r²SCAN run on trigonal ordered In0.5Ga0.5N (P3m1) finished: V/N = 13.5 Å3/atom
GGA-PBE run on ScInN2 (C2) finished: G_VRH = 103.2 GPa, Hill Young's modulus EH = 259.3 GPa
r²SCAN run on GaAl4P4As (R3m) finished: a = 3.898 Å, c = 47.75 Å, volumetric mass density = 2.984 g cm⁻³, mean NN distance = 2.376 Å
SevenNet-0+D3(BJ) (machine-learned potential) run on orthorhombic tin(IV) oxide (C222_1) finished: V/N = 20.5 Å3/atom [observed: SnO2 (P42/mnm): volume = 11.92 Å³/atom (diffraction)]
GGA-PBEsol run on Sc7Cl10 (C2/m), -0.5% biaxial strain in the (001) plane finished: a = 18.69 Å, unit-cell edge length b = 3.481 Å, c = 12.25 Å, volumetric mass density = 2.791 g cm⁻³, mean NN distance = 2.502 Å, minimum first-shell coordination distance d_min of Sc = 2.421 Å [observed: Sc7Cl10 (C2/m): a = 18.62, b = 3.537, c = 12.25 Å (single crystal, single-crystal X-ray diffraction, on the paper's own axes)]
PW91 run on tetragonal NaO4I (I4_1/a) finished: V/N = 15.1 Å3/atom [observed: volume = 14.18 Å³/atom (diffraction)]
GGA-PBE run on rhombohedral Pb2BiTaO6 (R-3), +2% [11-20] uniaxial strain, lateral dimensions fixed (remark: doubtful) finished: directionally averaged hole effective mass (harmonic mean) = 0.512 mₑ
GGA-PBE run on rhombohedral CuScF4 (R-3m) finished: CBM effective mass = 0.62 mₑ
LDA run on triclinic AgSnF6 (P-1), +3% (001) biaxial strain finished: density of states N(E) averaged over approximately EF ± 0.2 eV = 0.654 states/eV per atom, E_strain = 1.039 meV atom⁻¹, avg. in-plane stress (+ = tension) = 0.788 GPa
rSCAN run on Nb2WMoS8 (P3m1) (remark: doubtful) finished: density of states N(E) averaged over approximately EF ± 0.4 eV = 0.337 states/eV per atom
rVV10 run on tetragonal Hf5WN6 (P4/mmm) finished: density of states N(E) averaged over approximately EF ± 0.4 eV = 0.371 states/eV per atom
GGA-PBE run on hexagonal TaCr6Sn2Ge4 (P6/mmm) finished: highest spin moment of any atom = 0.000 Bohr magnetons